DFT results

compound; symmetry; case; method; remark; result; expt.
orthorhombic ordered NbAs0.5P0.5; Imm2, No. 44; +1.8% [100]/[010] shear strain; DFT-PBE; -; "strain-induced change in total energy 2.971 meV atom⁻¹; τ 3.142 GPa"; -
fluorite-type SrF2; -; -; DFT-PBE; -; average volume per atom 16.5 Å^3/atom; volume 16.26 Å³/atom (diffraction)
InAlSbAs; R3m; -; DFT-PBE; -; average volume per atom 29.7 Å^3/atom; -
CdHgSSe; P3m1; -1% biaxial strain in the (0001) plane; PBE0; -; computed Eg^dir 1.206 eV; -
tetragonal V2MnFe; P4/mmm, No. 123; -; DFT-PBEsol; -; "density of states N(E) averaged over approximately EF ± 0.2 eV 0.953 states/eV per atom; avg. Fermi velocity vF 2.534 10⁵ m/s; spin polarization near the Fermi level 42.04 %; max. atomic spin moment ms 0.681 Bohr magnetons"; -
tetragonal Sr2ScNbO6; I4/m, No. 87; -; rVV10; doubtful; hole effective mass (harmonic mean over directions) 2.147 m_e; -
TiTaWMo; Cmm2; -; DFT (LDA); -; maximum first-shell bond length around tantalum 2.759 Å; -
tetragonal AgPbAs; P42/mmc, No. 131; P = 6 GPa; SevenNet-l3i5 (machine-learned potential); -; average volume per atom 26.0 Å^3/atom; -